Computed values

compound; space group; functional; volume [Å³ per atom]; experiment
beryllium peroxide (BeO2); No. 205; HSE06 hybrid DFT; 6; -
Ba2EuCu6Al3; No. 12; DFT (PBEsol); 21; -
Cd8SeTe7; Pmm2; SevenNet-0 (machine-learned potential); 36; -
w-boron arsenide; -; PET-MAD-S 1.6 (machine-learned potential); 14; BAs (F-43m): volume = 13.63 Å³/atom (diffraction)
Ti2Pt2GaSb; No. 122; PET-OMat-S+D3(BJ) (machine-learned potential); 18; -
NbMoC2; No. 189; OFR2; 11; -
Cu2GeSe2Te; No. 44; PET-MAD-S 1.6 (machine-learned potential); 23; -
SrPd2Sb2; No. 129; PET-MAD-S 1.6 (machine-learned potential); 23; -
Hf3Si; No. 221; r2SCAN meta-GGA; 19; -
TaCrAlC; P63mc; r2SCAN meta-GGA; 13; -
Co2ZrGe2; No. 139; DFT (PBEsol); 14; -
SrAgBi; No. 216; SevenNet-l3i5 (machine-learned potential); 31; SrAgBi (P63/mmc): volume = 29.10 Å³/atom (diffraction)